C8H18N2O4 (P-1): theory against experiment

Volume: calculated: r2SCAN+rVV10 7.65 Å³/atom | experiment: 8.17 Å³/atom (150 K, diffraction)